MgCd2SSe2 (P3m1); PET-OMat-S (machine-learned potential); elastic tensor component C44 31.18 GPa; ν_VRH 0.281; longitudinal sound velocity v_l (polycrystalline) 4.379 km s⁻¹; shear sound speed (polycrystalline) 2.416 km s⁻¹; Debye temperature from elastic wave velocities 286.9 K
LuCo5 (P6/mmm); PET-OMat-S (machine-learned potential); elastic tensor component C44 51.13 GPa; ν_VRH 0.313; longitudinal sound velocity v_l (polycrystalline) 4.564 km s⁻¹; shear sound speed (polycrystalline) 2.382 km s⁻¹; Debye temperature from elastic wave velocities 334.4 K
SrAuCu4 (P-6m2); PET-OMat-S (machine-learned potential); elastic tensor component C44 35.59 GPa; ν_VRH 0.336; longitudinal sound velocity v_l (polycrystalline) 3.804 km s⁻¹; shear sound speed (polycrystalline) 1.892 km s⁻¹; Debye temperature from elastic wave velocities 244.2 K
LuAlB2O6 (R-3); SevenNet-0 (machine-learned potential); elastic tensor component C44 71.34 GPa; ν_VRH 0.280; longitudinal sound velocity v_l (polycrystalline) 7.105 km s⁻¹; shear sound speed (polycrystalline) 3.925 km s⁻¹; Debye temperature from elastic wave velocities 612.3 K
FeRh4AgGa2 (P4/mmm); PET-OMat-S (machine-learned potential); elastic tensor component C44 92.14 GPa; ν_VRH 0.345; longitudinal sound velocity v_l (polycrystalline) 5.008 km s⁻¹; shear sound speed (polycrystalline) 2.436 km s⁻¹; Debye temperature from elastic wave velocities 335.4 K
Rb2SnBr2I2 (I4/mmm), on the lattice of Rb2GeBr2I2; PET-OMAD-S (machine-learned potential); elastic tensor component C44 0.44 GPa; ν_VRH 0.393
Be4MgTe5 (I-4m2); GFN1-xTB (tight binding); elastic tensor component C44 58.35 GPa; ν_VRH 0.265; longitudinal sound velocity v_l (polycrystalline) 5.378 km s⁻¹; shear sound speed (polycrystalline) 3.043 km s⁻¹; Debye temperature from elastic wave velocities 357.7 K
FePt3Ni12 (P4/mmm); MACE-MPA-0 (machine-learned potential); elastic tensor component C44 126.5 GPa; ν_VRH 0.308; longitudinal sound velocity v_l (polycrystalline) 5.381 km s⁻¹; shear sound speed (polycrystalline) 2.834 km s⁻¹; Debye temperature from elastic wave velocities 412.4 K
Sc3VC2P2 (P-3m1); PET-MAD-S 1.6 (machine-learned potential); elastic tensor component C44 118.2 GPa; ν_VRH 0.252; longitudinal sound velocity v_l (polycrystalline) 7.971 km s⁻¹; shear sound speed (polycrystalline) 4.590 km s⁻¹; Debye temperature from elastic wave velocities 625.9 K
Cs2ReF6 (P-3m1); SevenNet-0+D3(BJ) (machine-learned potential); elastic tensor component C44 9.50 GPa; ν_VRH 0.319; longitudinal sound velocity v_l (polycrystalline) 2.614 km s⁻¹; shear sound speed (polycrystalline) 1.348 km s⁻¹; Debye temperature from elastic wave velocities 168.2 K
MoPd4 (I4/mmm); PET-MAD-S 1.6 (machine-learned potential); elastic tensor component C44 77.96 GPa; ν_VRH 0.342; longitudinal sound velocity v_l (polycrystalline) 4.806 km s⁻¹; shear sound speed (polycrystalline) 2.355 km s⁻¹; Debye temperature from elastic wave velocities 319.8 K
Rb2CsNbO4 (I-42m); SevenNet-0+D3(BJ) (machine-learned potential); elastic tensor component C44 12.46 GPa; ν_VRH 0.369; longitudinal sound velocity v_l (polycrystalline) 3.419 km s⁻¹; shear sound speed (polycrystalline) 1.559 km s⁻¹; Debye temperature from elastic wave velocities 179.8 K
TiTaAl (P63/mmc); PET-OMAD-S (machine-learned potential); elastic tensor component C44 56.61 GPa; ν_VRH 0.294; longitudinal sound velocity v_l (polycrystalline) 5.067 km s⁻¹; shear sound speed (polycrystalline) 2.736 km s⁻¹; Debye temperature from elastic wave velocities 358.3 K
Co5Al (P-62m); EAM (force field); elastic tensor component C44 99.51 GPa; ν_VRH 0.266; longitudinal sound velocity v_l (polycrystalline) 6.211 km s⁻¹; shear sound speed (polycrystalline) 3.509 km s⁻¹; Debye temperature from elastic wave velocities 525.8 K
CdHg3Se4 (R3m); Stillinger-Weber (force field); elastic tensor component C44 19.29 GPa; ν_VRH 0.319; longitudinal sound velocity v_l (polycrystalline) 3.255 km s⁻¹; shear sound speed (polycrystalline) 1.680 km s⁻¹; Debye temperature from elastic wave velocities 184.3 K
Y3VO6 (R3); CHGNet 0.3.0 (machine-learned potential); elastic tensor component C44 37.01 GPa; ν_VRH 0.379; longitudinal sound velocity v_l (polycrystalline) 5.907 km s⁻¹; shear sound speed (polycrystalline) 2.604 km s⁻¹; Debye temperature from elastic wave velocities 365.3 K
B7Bi3As2Sb2 (R3m); PET-MAD-S 1.6 (machine-learned potential); elastic tensor component C44 72.18 GPa; ν_VRH 0.179; longitudinal sound velocity v_l (polycrystalline) 5.275 km s⁻¹; shear sound speed (polycrystalline) 3.298 km s⁻¹; Debye temperature from elastic wave velocities 413.8 K
Sc6PtS2 (P-62m); PET-OMAD-S (machine-learned potential); elastic tensor component C44 62.42 GPa; ν_VRH 0.286; longitudinal sound velocity v_l (polycrystalline) 5.128 km s⁻¹; shear sound speed (polycrystalline) 2.806 km s⁻¹; Debye temperature from elastic wave velocities 352.7 K
SrCu2GeSe4 (I-42m); PBEsol; elastic tensor component C44 12.53 GPa; ν_VRH 0.374; longitudinal sound velocity v_l (polycrystalline) 3.493 km s⁻¹; shear sound speed (polycrystalline) 1.567 km s⁻¹; Debye temperature from elastic wave velocities 185.3 K; vs experiment: SrCu2GeSe4 (Ama2): Debye temperature = 240 K (polycrystal, calorimetric, Cp/T against T^2)
SrRuFeP2 (I-4m2); PET-OMat-S (machine-learned potential); elastic tensor component C44 33.34 GPa; ν_VRH 0.262; longitudinal sound velocity v_l (polycrystalline) 4.954 km s⁻¹; shear sound speed (polycrystalline) 2.812 km s⁻¹; Debye temperature from elastic wave velocities 357.1 K
rock-salt indium phosphide (Fm-3m); HSE06; elastic tensor component C44 38.12 GPa; ν_VRH 0.278; longitudinal sound velocity v_l (polycrystalline) 5.002 km s⁻¹; shear sound speed (polycrystalline) 2.774 km s⁻¹; Debye temperature from elastic wave velocities 335.8 K; vs experiment: InP (F-43m): Debye temperature = 425 K; InP (zincblende, F-43m): Poisson's ratio = 0.37 (single crystal, 300 K, stress and strain within (111) plane, derived from measured elastic constants, ultrasound velocity), longitudinal speed of sound = 5.13 km/s (300 K), transverse speed of sound = 3.103 km/s (300 K, one of two shear modes)
magnesium metagermanate (R32); rigid-ion Morse (force field); elastic tensor component C44 87.80 GPa; ν_VRH 0.289; longitudinal sound velocity v_l (polycrystalline) 8.143 km s⁻¹; shear sound speed (polycrystalline) 4.433 km s⁻¹; Debye temperature from elastic wave velocities 688.1 K; vs experiment: MgGeO3 (ilmenite structure, R-3): longitudinal speed of sound = 7.97 km/s (polycrystal), transverse speed of sound = 4.21 km/s (polycrystal)
In2GaAlAs4 (P3m1); PET-OMAD-S (machine-learned potential); elastic tensor component C44 24.67 GPa; ν_VRH 0.289; H_V (empirical estimate) 4.372 GPa; longitudinal sound velocity v_l (polycrystalline) 4.375 km s⁻¹; shear sound speed (polycrystalline) 2.384 km s⁻¹; Debye temperature from elastic wave velocities 268.9 K
Au2InO4 (I41/a); MACE-MPA-0 (machine-learned potential); elastic tensor component C44 34.34 GPa; ν_VRH 0.349; longitudinal sound velocity v_l (polycrystalline) 4.051 km s⁻¹; shear sound speed (polycrystalline) 1.950 km s⁻¹; Debye temperature from elastic wave velocities 278.2 K